First-principles data

We ran optB88-vdW on a two-dimensional crystal of AsB (P63/mmc, no. 194) (4 ML) and found that its ionization potential (IP) is 5.16 eV.
We ran HSE06@PBE on the AsCd(0 1 0) surface (Pbca, no. 61) (thickness t = 7.8 Å) and found that its ionization potential (IP) is 4.91 eV.
We ran PW91 on the rutile O2Sn(1 0 0) surface (thickness t = 4.8 Å) and found that its ionization potential (IP) is 7.79 eV. In the lab, O2Sn (P42/mnm) shows an ionisation energy of 8.6 eV.
When a sheet of BiSbSe3 (R3m) (1 layer) is calculated with DFT-LDA, the ionization potential (IP) is 5.85 eV.
We ran r2SCAN+rVV10 on a two-dimensional crystal of Sb6Se2Te7 (C2/m, no. 12) (2 ML) and found that its ionization potential (IP) is 5.01 eV.
When a (1 1 0) slab of rutile (O2Ti) (thickness t = 9.7 Å) is calculated with PBE0+D3(BJ)-ATM, the ionization potential (IP) is 8.85 eV. As measured, it has an ionisation energy of 8.2 eV ((110) face).
When a slab model of the (11-20) surface of GeTe (around 13 Å in thickness) is calculated with HSE06 hybrid DFT, the ionization potential (IP) is 5.07 eV.
When the Ca2HN(11-20) surface (P-3m1, no. 164) (thickness t = 10.4 Å) is calculated with DFT (PBEsol), the ionization potential (IP) is 2.54 eV.
When a two-dimensional crystal of FISr is calculated with DFT (PBEsol), the ionization potential (IP) is 6.75 eV.
When the PbFCl-type BaClH(1 0 0) surface (thickness t = 10.9 Å) is calculated with DFT (PBEsol), the ionization potential (IP) is 4.56 eV.
We ran PBE+D3 on the AlN(10-10) surface (thickness t = 10.8 Å) and found that its ionization potential (IP) is 5.62 eV. Experiment gives AlN (P63mc) an ionisation energy of 9.5 eV (air-exposed epitaxial film, unchanged after sputter and anneal, synchrotron ARUPS).
When the cubic CdSe(1 1 0) surface (F-43m, no. 216) (thickness t = 11.0 Å) is calculated with HSE06@PBE, the ionization potential (IP) is 6.22 eV. When CdSe (phase not stated) is measured, the ionisation energy is 6.62 eV (single crystal, (110) face, 1x1 surface).
We ran DFT (PBEsol) on the InN3Sc2(10-10) surface (P-3m1, no. 164) (thickness t = 11.2 Å) and found that its ionization potential (IP) is 3.73 eV.
We ran DFT-LDA on the Al2As5Ga2In(0 1 0) surface (Cm, no. 8) (thickness t = 8.2 Å) and found that its ionization potential (IP) is 5.19 eV.
When the NbO4Y(0 0 1) surface (P2/c, no. 13) (thickness t = 5.3 Å) is calculated with DFT (PBEsol), the ionization potential (IP) is 7.27 eV.
We ran PBE+D3(BJ) on a two-dimensional crystal of GeS2Se2Sn (Pm, no. 6) (2 ML) (remark: doubtful) and found that its ionization potential (IP) is 5.63 eV.
When the LaO6Sc2Y(0 1 0) surface (Cm, no. 8) (thickness t = 6.9 Å) is calculated with DFT-LDA, the ionization potential (IP) is 4.77 eV.
When the O5Ta2(0 1 0) surface (Cmmm, no. 65) (thickness t = 6.5 Å) is calculated with DFT (PBEsol), the ionization potential (IP) is 5.65 eV.
We ran r2SCAN+rVV10 on a slab model of the (11-20) surface of GaLiS2 (thickness ≈ 8 Å, indices referred to the ordered cell, Te substituted for the outermost S) and found that its ionization potential (IP) is 6.05 eV.
When the ordered Ge0.5Si0.5O2(1 1 0) surface (C2221, no. 20) (thickness t = 5.0 Å) is calculated with DFT (PBEsol), the ionization potential (IP) is 8.46 eV.
We ran DFT (PBEsol) on the (110) surface of chalcopyrite CuInSe2 (I-42d) (8.2 Å film) and found that its ionization potential (IP) is 5.04 eV. In the lab, CuInSe2 (I-42d) shows an ionisation energy of 5.65 eV (single crystal, (011) face, photoelectron spectroscopy).
When the (11-20) surface of rhombohedral GeSe (R3m) (7.8 Å film) is calculated with DFT (PBE), the ionization potential (IP) is 4.71 eV. In experiments on GeSe (orthorhombic layered, Pnma), the ionisation energy is 5.48 eV (XPS).
When the 3C-CSi(1 1 0) surface (10.8 Å layer with hydrogen surface passivation) is calculated with DFT (PBE), the ionization potential (IP) is 5.08 eV.
When the ordered Mg0.5Zn0.5O(11-20) surface (R3m, no. 160) (thickness t = 8.1 Å) is calculated with DFT (PBEsol), the ionization potential (IP) is 5.54 eV.
We ran HSE06@PBE on a sheet of CdPb3O4 (P4mm) (1 layer) (remark: doubtful) and found that its ionization potential (IP) is 5.22 eV.
When the ordered Cd0.5Zn0.5S(10-10) surface (P63mc, no. 186) (thickness t = 10.4 Å) is calculated with HSE06 hybrid DFT, the ionization potential (IP) is 6.26 eV.
When the HgMg3S2Se2(11-20) surface (P3m1, no. 156) (thickness t = 10.4 Å) is calculated with r2SCAN meta-GGA, the ionization potential (IP) is 6.09 eV.
We ran HSE06@PBE on the Pb3S2Se(1 1 0) surface (I4/mmm, no. 139) (thickness t = 12.2 Å) and found that its ionization potential (IP) is 4.81 eV.
When a two-dimensional crystal of Ga5InSeTe5 (Cm, no. 8) (layer number N = 1) is calculated with PBE+D3(BJ) (remark: doubtful), the ionization potential (IP) is 5.16 eV.
When a slab model of the (110) surface of GaSb (about 11 Å thick, with bismuth in place of the outermost antimony) is calculated with PBE+D3(BJ), the ionization potential (IP) is 4.09 eV.
We ran HSE06@PBE on the (010) surface of GeSi2N4 (P21/m) (7.4 Å film) and found that its ionization potential (IP) is 6.71 eV.
We ran r2SCAN+rVV10 on a two-dimensional crystal of rhombohedral S2W (3 ML) (remark: doubtful) and found that its ionization potential (IP) is 5.19 eV. When S2W (R3m) is measured, the ionisation energy is 5.74 eV (film, 1 layer).